Calculated properties

TaCu₂Al (P4/mmm) by AM05 => mean atomic volume 13.6 Å³ per atom
PdAuSn₂ (P3̄m1) by rMS-RPBEl => electronic DOS in a window of about ±0.2 eV centered on the Fermi energy 0.342 states/eV per atom
Heusler TiNi₂In by RPA@r2SCAN => heat of formation -0.38 eV per atom; vs measured: formation enthalpy -114 kJ/mol (298 K, direct reaction calorimetry)
ordered Mg₃Al₀.₅Ga₀.₅ (P4/mmm) by OFR2 => heat of formation -0.03 eV per atom
BiAlO₂S (P4mm) by DFT (PBEsol) (remark: without LO-TO splitting) => highest phonon wavenumber at q = 0 (without LO–TO splitting) 572 1/cm
ordered Sr₀.₂₅Ca₀.₇₅O (Pm3̄m), (001) plane strained biaxially by +3%, remaining dimensions unchanged by r2SCAN+D3(BJ)-ATM => ε(0) 26.1
NbMo2C2 (R-3m) by SG4 => mean atomic volume 11.7 Å³ per atom
ordered Sr₀.₅Ca₀.₅O₂ (C2), under biaxial strain of -1.5% in the (001) plane by r2SCAN meta-GGA => strain energy per atom 3.312 meV per atom, mean in-plane normal stress in the tension-positive convention -2.366 GPa
InGa3Te2S2 (P3m1), +3.38% shear strain between [1-100] and [11-20] by PET-MAD-S 1.6+D3(BJ) (machine-learned potential) (remark: without LO-TO splitting) => highest phonon wavenumber at q = 0 (without LO–TO splitting) 311 1/cm
WZnAl₂ (I4̄m2), under biaxial strain of +2% in the (001) plane by HSE06 hybrid DFT => lowest zone-center optical phonon frequency (negative if imaginary) 141.2 1/cm
Ca₃SeSi₂C (Cmmm) by SevenNet-l3i5 (machine-learned potential) => heat of formation -0.52 eV per atom
Cs2SnCl2I2 (I4/mmm) by DFT (PBEsol) => ΘD (elastic) 121.4 K
HfSn₂S₆ (R3̄) by DD-r2SCANH => calculated minimum direct band gap 2.207 eV
Sc2GeTe (P63/mmc) by HSE06 hybrid DFT => heat of formation -1.21 eV per atom
ScTlGeF₆ (P312) by PET-MAD-S 1.6 (machine-learned potential) (remark: without LO-TO splitting) => highest phonon wavenumber at q = 0 (without LO–TO splitting) 475 1/cm
Cs₄Cu₄Te₃Se (Cm) by HSE06 hybrid DFT => calculated bandgap 2.59 eV